First-principles data

| formula | space group | case | theory | remark | result | measured |
|---|---|---|---|---|---|---|
| ordered Hf0.25Zr0.75O2 | C222 | - | AK13 | - | calculated widest gap near the Fermi level 4.610 eV; calculated gap between filled and empty levels 4.610 eV | - |
| magnesium cadmium zinc oxide Mg4CdZn3O8 | P3m1 | neutral O vacancy (VO) (site 2 of 8), 48 atoms/cell | DFT (LDA) | - | calculated widest gap near the Fermi level 0.949 eV; calculated gap between filled and empty levels 0.949 eV | - |
| intermetallic Cs2AuBi | Cmcm | - | r²SCAN+rVV10 | - | calculated widest gap near the Fermi level 1.185 eV; calculated gap between filled and empty levels 1.185 eV | - |
| Cu2CdSiS4 | Pmn2_1 | Pb incorporated on the Cu sublattice (PbCu), substitution level 1/8 | hybrid DFT (HSE06) | - | calculated widest gap near the Fermi level 2.114 eV; calculated gap between filled and empty levels 0.000 eV | undoped Cu2CdSiS4 (Pmn21): optical gap 2.52 eV (at an unstated temperature, by diffuse reflectance spectroscopy) |
| copper indium aluminum selenide Cu4In3AlSe8 | P1 | Ge incorporated on the In sublattice (GeIn) (site 3 of 3), substitution level 1/6 | hybrid DFT (HSE06) | doubtful | calculated widest gap near the Fermi level 0.649 eV | CuIn0.75Al0.25Se2 (alloy, I-42d): band gap 1.2 eV (film, optical transmission) |
| In3Al2AsSb4 | C2 | Si substituting for Sb (site 3 of 4), 1 in 12 | hybrid DFT (HSE06) | - | calculated widest gap near the Fermi level 0.774 eV; calculated gap between filled and empty levels 0.000 eV | - |
| BaAg2SiSTe3 | P1 | - | MVS | - | calculated widest gap near the Fermi level 0.989 eV; calculated gap between filled and empty levels 0.989 eV | - |
| ordered MgS0.25Se0.75 | Pmn2_1 | P incorporated on the S sublattice (PS), substitution level 1/4 | DFT (PBEsol) | - | calculated widest gap near the Fermi level 1.958 eV; calculated gap between filled and empty levels 0.395 eV | - |
| InGeI3 | Cmcm | Tl incorporated on the In sublattice (TlIn), substitution level 1/6 | HSEsol | - | calculated widest gap near the Fermi level 2.287 eV; calculated gap between filled and empty levels 2.287 eV | - |
| gallium aluminum nitride GaAl2N3 | I-4m2 | - | DFT (LDA) | - | calculated widest gap near the Fermi level 3.220 eV; calculated gap between filled and empty levels 3.220 eV | GaAl2N3 (alloy, P63mc): band gap 4.87 eV (film, optical transmittance and reflectance) |
| ilmenite magnesium titanate | - | - | PBEsol0 | - | calculated widest gap near the Fermi level 6.178 eV; calculated gap between filled and empty levels 6.178 eV | band gap 3.7 eV (298 K) |
| Cs2FeNiC6N6 | Fm-3m | - | hybrid DFT (HSE06) | - | calculated widest gap near the Fermi level 5.234 eV; calculated gap between filled and empty levels 5.234 eV; largest spin moment on one atom 1.728 μB | - |
| perovskite strontium stannate | Pnma | - | MGGAC | - | calculated widest gap near the Fermi level 3.172 eV; calculated gap between filled and empty levels 3.172 eV | band gap 4.16 eV |
| zirconium tin oxide Zr3SnO8 | P-43m | Ga incorporated on the Sn sublattice (GaSn), substitution level 1/4 | hybrid DFT (HSE06) | - | calculated widest gap near the Fermi level 5.439 eV; calculated gap between filled and empty levels 0.000 eV; net spin moment of the cell 1 μB; largest spin moment on one atom 0.092 μB | - |
| lithium lanthanum iron oxide LiLa2FeO6 | R-3 | Bi incorporated on the Fe sublattice (BiFe), substitution level 1/4 | hybrid DFT (HSE06) | not the ground state | calculated widest gap near the Fermi level 2.521 eV; calculated gap between filled and empty levels 2.521 eV; net spin moment of the cell 9 μB; largest spin moment on one atom 2.735 μB | - |
| YAlCO | P6_3mc | - | r²SCAN+D3(BJ)-ATM | - | calculated widest gap near the Fermi level 1.675 eV; calculated gap between filled and empty levels 1.675 eV | - |
| Ga3AlN3P | Pm | - | r²SCAN+rVV10 | - | calculated widest gap near the Fermi level 0.232 eV; calculated gap between filled and empty levels 0.232 eV | - |
| Hf2Sn2S5Se3 | Pm | - | GW (G0W0@PBEsol) | - | calculated widest gap near the Fermi level 1.265 eV; calculated gap between filled and empty levels 1.265 eV | - |
| CuPN2 | I-42d | Ge incorporated on the N sublattice (GeN), dopant: Ge, 25% | hybrid DFT (HSE06) | - | calculated widest gap near the Fermi level 1.407 eV; calculated gap between filled and empty levels 0.000 eV | - |
| Ga6NPAs4 | Cm | neutral As-on-Ga antisite (site 4 of 6), 36-atom cell | hybrid DFT (HSE06) | - | calculated widest gap near the Fermi level 1.226 eV; calculated gap between filled and empty levels 1.226 eV | - |
| MgS | Pmmn | - | evGW0@r²SCAN | - | calculated widest gap near the Fermi level 5.316 eV; calculated gap between filled and empty levels 5.316 eV | - |
| La3Y2LuO9 | P3m1 | neutral Y vacancy (site 1 of 2), 30-atom cell | DFT (PBEsol) | doubtful: the moment doesn't fit the electron count, so bands are partly filled on this k-mesh | calculated widest gap near the Fermi level 1.945 eV; calculated gap between filled and empty levels 0.000 eV | - |
| RbAuS2O8 | P-1 | neutral O vacancy (site 2 of 4), 36-atom cell | r²SCAN50 | - | calculated widest gap near the Fermi level 6.625 eV; calculated gap between filled and empty levels 6.625 eV | - |
| Zn7S6Se | R3m | neutral S vacancy (VS) (site 2 of 6), 42 atoms/cell | HISS | - | calculated widest gap near the Fermi level 2.803 eV; calculated gap between filled and empty levels 2.803 eV | - |